{"formula": "In₆P₅As", "sg": "Cm", "xc": "GGA-PBEsol", "cell volume per atom [Å3/atom]": 25.7}
{"formula": "HfZrGe₄Si₂O₁₆", "sg": "C2/m", "xc": "GGA-PBEsol", "cell volume per atom [Å3/atom]": 9.8}
{"formula": "KBiHf₂O₆", "sg": "Amm2", "xc": "GGA-PBEsol", "cell volume per atom [Å3/atom]": 13.9}
{"formula": "PbSnCl4", "sg": "Pmn21", "xc": "PET-OMat-S (machine-learned potential)", "cell volume per atom [Å3/atom]": 28.8}
{"formula": "diamond-cubic Ge", "xc": "GGA-PBEsol", "cell volume per atom [Å3/atom]": 23.0, "expt.": "volume = 22.64 Å³/atom (298 K, diffraction)"}
{"formula": "Li2TaNbO6", "sg": "R3", "xc": "PET-OMat-S+D3(BJ) (machine-learned potential)", "cell volume per atom [Å3/atom]": 10.6}
{"formula": "ordered Si₀.₇₅Ge₀.₂₅", "sg": "Imm2", "xc": "GGA-PBE", "cell volume per atom [Å3/atom]": 21.3}
{"formula": "KInS₂", "sg": "R3̄m", "xc": "r²SCAN", "cell volume per atom [Å3/atom]": 24.0, "expt.": "KInS2 (C2/c): volume = 27.91 Å³/atom (diffraction)"}